Simulation summary

Within DFT-LDA, a two-dimensional (2D) nanosheet of manganese platinum sulfide Mn3PtS8 in R-3m (1 ML) is found to have an ionisation energy of 6.0 eV.

MgHfCuZn intermetallic in F-43m was studied in DFT (r2SCAN), where its unit-cell parameter a equals 6.389 Å, its density equals 8.447 g cm⁻³, its average nearest-neighbour interatomic distance equals 2.767 Å and its shortest interatomic contact equals 2.767 Å.

The (100) surface of Sc2InN3 in P4/nmm (8.0 Å film) was studied in DFT (PBEsol), where its specific surface energy equals 2.5 J m⁻².

the manganese tin sulfide MnSnS3 in P21/m was studied in vdW-DF, where its magnetic moment equals 0.8 μ_B/atom.

A neutral Ga-on-Sb antisite (site 1 of 4) in GaAl7As4Sb4 in R3m (48-atom cell, from the pure elements) was studied in SevenNet-0 (machine-learned potential), where its formation enthalpy equals 1.0 eV.

A Nb substitutional on Te (6-fold site) in β-arsenic telluride in R-3m (1-in-21 replacement) was studied in DFT-LDA, where its calculated E_gap (HOMO-LUMO) equals 0.000 eV.

Within DFT (PBEsol), Al3Ga2N3As2 in C2 is found to have a bulk modulus of 123 GPa.

the scandium germanide Sc4Ge3 in I-43d was studied in hybrid DFT (HSE06), where its bulk modulus equals 88 GPa.

Sr2ZnGeN in P21/m was studied in PET-OMat-S (machine-learned potential), where its volume per atom equals 24 Å3/atom.

An Ag substitutional on Ti in Ti2Pd3 intermetallic in C2/m (1-in-12 replacement) was studied in DFT (PBEsol), where its substitution energy equals 1.0 eV.

Within PET-OMAD-S (machine-learned potential), the (110) face of nickel silicide Ni4Si in I4/m (15.3 Å thick film) is found to have a specific surface energy of 2.7 J m⁻².

Within hybrid DFT (HSE06), perovskite neodymium scandate is found to have a calculated bandgap energy of 5.4 eV. Measurements on NdScO3 (Pnma) find a band gap of 5.52 eV (film, ellipsometry).